Simulation summary

| Crystal | Space group | Case | Functional | Cell volume per atom [Å3/atom] | expt. |
|---|---|---|---|---|---|
| Ga3In3PAs5 | Pmm2 | uniaxially strained by +1.5% along [001] | PBEsol | 25.0 | - |
| VO2 | I4/mmm | no spin | PBEsol | 23.1 | VO2 (P21/c): volume = 9.79 Å³/atom (diffraction) |
| WHfO5 | Pm | -1% isotropic strain within the (001) plane | PET-OMAD-S (machine-learned potential) | 13.4 | - |
| SnTaS4 | P-6m2 | - | PBE+D3(BJ) | 20.3 | - |
| Mg3ZnN | Pm-3m | - | PET-OMat-S (machine-learned potential) | 15.7 | - |
| CdNa6Br8 | Fm-3m | - | PET-OMAD-S (machine-learned potential) | 27.7 | - |
| AlCrW2N2 | P4mm | -1.5% isotropic strain within the (001) plane | PBE | 11.5 | - |
| GeSi7 | R3 | - | GFN1-xTB (tight binding) | 20.5 | - |
| In3AlGa2P6 | P31m | +2% biaxial strain in the (0001) plane | PET-OMat-S (machine-learned potential) | 24.3 | - |
| ordered In0.5Ga1.5O3 | Cm | +4.5% isotropic strain within the (001) plane | PBE | 12.7 | - |
| SnWSe4 | P-6m2 | - | rev-vdW-DF2 | 23.1 | - |
| ZnPbS2 | R-3m | at 4 gigapascals | LAK | 20.9 | - |